Formula, Symmetry, Case, Method, Remark, Result, experiment
Ir2Mg6Rh, P-3m1, -, r2SCAN, -, phonon resistivity ρph perpendicular to c at room temperature 8.413 micro-ohm cm; phonon-limited resistivity along the c axis at room temperature 13.17 micro-ohm cm; electron-phonon coupling constant λ 0.202; 300 K electron mean free path 16.92 nm, -
PbMgSe2, R3m, -, MS-PBEl, doubtful: it includes the strain energy of another functional's geometry, formation energy from the elements -0.80 eV/atom, -
AlNbO4, P2/c, -, TASK, doubtful, hole conductivity effective mass (directional harmonic mean) 2.025 m₀, -
TaS2IBr, P-1, -, r²SCAN+D3(BJ), doubtful, hole conductivity effective mass (directional harmonic mean) 1.702 m₀, -
N2NbTi, I41/amd, -, HSEsol, -, average DOS within approximately ±0.2 eV of the Fermi level 0.364 states/eV per atom, -
AlCoTi2, F-43m, -, LDA, -, average DOS within approximately ±0.2 eV of the Fermi level 1.068 states/eV per atom; Fermi velocity averaged over the Fermi surface 1.450 10⁵ m/s; spin polarization around the Fermi energy 90.62 %; maximum site-projected spin moment 1.366 Bohr magnetons, -
alpha-PbO2, Pbcn, -, r2SCAN, without LO-TO splitting, highest Γ-point phonon frequency 623 cm-1, PbO2 (P42/mnm): highest zone-centre phonon 653 cm⁻¹ (Raman)
BBr2Cd2O3Rb, R32, -, r²SCAN+D4, without LO-TO splitting, highest Γ-point phonon frequency 1243 cm-1, -
CuGaMg4, I422, -3% biaxial strain in the (100) plane, PET-MAD-S 1.6 (machine-learned potential), -, minimum optical phonon frequency ω_min at the Γ point (imaginary modes negative) 117.3 cm-1, -
alpha-Sn, -, -, r2SCAN, -, atomic volume 35.4 Å3/atom, volume 34.19 Å³/atom (diffraction)
Mo5Pt3, Cmmm, -, HSE03, -, calculated E_gap 0.00 eV, -
InPd4SnZn2, P4/mmm, -, r²SCAN+SOC, -, formation energy from the elements -0.52 eV/atom, -